First-principles data

FeSi-type RuGe | PET-MAD-S 1.6 (machine-learned potential) | volume 14 Å³ per atom
CoPtGeSi (space group Pmn21) | LDA | volume 14 Å³ per atom
FePt2Ni (space group Cmmm) | EAM (force field) | volume 13 Å³ per atom
Ga3PAs2 (space group P63mc), biaxial ε_∥ = -0.8%, (10-10) plane | PBE | volume 23 Å³ per atom
ordered InSb0.5As0.5 (space group P-4m2) | r²SCAN | volume 32 Å³ per atom
tetragonal PbTiO3 | AM05 (remark: doubtful: it relaxed to a cell whose proportions differ from the given one's by over 8%) | volume 13 Å³ per atom; vs experiment: volume = 12.67 Å³/atom (158 K, diffraction)
Ni3Ag2CuSn2 (space group Pmm2) | r²SCAN | volume 15 Å³ per atom
PbRuO3 (space group Pm-3m) | SevenNet-0 (machine-learned potential) | volume 13 Å³ per atom
zincblende NbN | optB88-vdW | volume 14 Å³ per atom; vs experiment: NbN (Fm-3m): volume = 10.52 Å³/atom (diffraction)
LiAgGa2Si2 (space group P-3m1), under 3 GPa pressure | PBE | volume 17 Å³ per atom
TiN | BLYP | volume 10 Å³ per atom; vs experiment: volume = 9.49 Å³/atom (diffraction)
Hg2ZnSTe2 (space group P3m1) | PBE | volume 31 Å³ per atom